Computed values

When hcp gadolinium metal in P6_3/mmc is calculated with GGA-PBE, the spin magnetic moment of Gd is 7.26 μB. In experiments on it, the ordered moment is 6.44 μB (single crystal, for Gd, local 4f moment by spin density integration, below saturation at unstated measurement temperature, excludes conduction electron polarization, polarized neutron diffraction).
We ran RPBE on BiMn2O5 in Pbam and found that its compression modulus is 110 GPa. When it is measured, the bulk modulus is 138 GPa (synchrotron powder XRD in diamond anvil cell).
We ran r2SCAN-L on Na2ZnGe2S6 in Cc and found that its cell parameter a is 7.273 Å, its b lattice parameter is 12.362 Å, its c-axis length is 11.507 Å and its lattice angle β is 100.41 degrees.
When 1T-titanium ditelluride is calculated with MS2, the average volume per atom is 26.6 Å^3/atom. Experiment gives it a volume of 26.76 Å³/atom (diffraction).
We ran rev-vdW-DF2 on tetragonal dimanganese antimonide and found that its spin magnetic moment of Mn is 3.18 μB. In experiments on Mn2Sb (P4/nmm), the ordered moment is 3.87 μB (single crystal, for Mn, single-crystal neutron diffraction extrapolated to 0 K).
We ran revPBE+D3 on hexagonal chromium monohydride and found that its spin magnetic moment of Cr is 0.00 μB.
We ran BLYP on chalcopyrite silver aluminium sulfide in I-42d and found that its E_f is -0.91 eV atom⁻¹.
We ran r2SCAN, at 300 K with vibrations on W in Im-3m and found that its average volume per atom is 16.0 Å^3/atom. Experimentally, W (Im-3m) has a volume of 15.85 Å³/atom (298 K, diffraction).
We ran RPBE on melilite-type Ca2ZnSi2O7 and found that its ε_∞ is 2.99.
When barium zinc fluoride (BaZnF4) in Cmc2_1 is calculated with optB86b-vdW, the cell parameter a is 4.239 Å, the b lattice parameter is 14.503 Å and the c-axis length is 5.817 Å. Experiment gives it a = 4.197, b = 14.551, c = 5.842 Å (200 K, diffraction, on the paper's own axes).
We ran PET-OMATPES (a learned potential that was trained on r2SCAN), at its own relaxed structure and not DFT's on B2 TiCo and found that its average volume per atom is 13.3 Å^3/atom.
When ZnSc2S4 thiospinel is calculated with rev-vdW-DF2, the E_f is -1.70 eV atom⁻¹.
When cubic cesium lead trichloride in Pm-3m (structure relaxed with r2SCAN+rVV10) is calculated with LAK, the calculated energy band gap is 2.65 eV.
We ran LAK on UAs2 in P4/nmm and found that its spin magnetic moment of U is 2.13 μB. Experimentally, UAs2 (P4/nmm) has an ordered moment of 1.61 μB (for U, neutron diffraction).
We ran HLE17 on SrMgSnSe4 in Fdd2 (structure relaxed with r2SCAN+rVV10) and found that its calculated energy band gap is 2.32 eV. When SrMgSnSe4 (orthorhombic) is measured, the band gap is 1.8 eV.
When zinc-blende cadmium sulphide in F-43m is calculated with rVV10, the C33 is 66.4 GPa, the C44 is 22.8 GPa and the C66 is 22.8 GPa.
We ran B3LYP on inverse spinel magnesium ferrite in Imma and found that its net spin moment is 0.00 μ_B/atom. In experiments on MgFe2O4 (spinel, Fd-3m), the saturation moment per atom is 0.157 μB (0 K).
When Mn7SiO12 in I41/acd is calculated with DFT-LDA, the average volume per atom is 9.7 Å^3/atom. As measured, Mn7SiO12 (I41/acd) has a volume of 10.19 Å³/atom (diffraction).
We ran r2SCANh on galena (lead(II) sulfide) (remark: without LO-TO splitting) and found that its highest Γ-point phonon frequency is 32 cm-1. Measurements on PbS (Fm-3m) find a highest zone-centre phonon of 65 cm⁻¹ (at 300 K).
We ran r2SCAN0 on ytterbium monotelluride (YbTe) in Fm-3m and found that its compression modulus is 41 GPa. Experiment gives YbTe (Fm-3m) a bulk modulus of 46 GPa (298 K).
When osmium digermanide (OsGe2) in C2/m is calculated with HSE, the calculated energy band gap is 0.25 eV.
We ran AM05 on boron suboxide (B6O) in R-3m and found that its average volume per atom is 7.3 Å^3/atom. Experimentally, it has a volume of 7.37 Å³/atom (diffraction).
We ran r2SCAN-L on type-a potassium copper trifluoride (remark: without LO-TO splitting) and found that its highest Γ-point phonon frequency is 473 cm-1.
We ran r2SCAN0 on GdPd3 in Pm-3m and found that its average volume per atom is 17.3 Å^3/atom. Measurements on it find a volume of 16.98 Å³/atom (diffraction).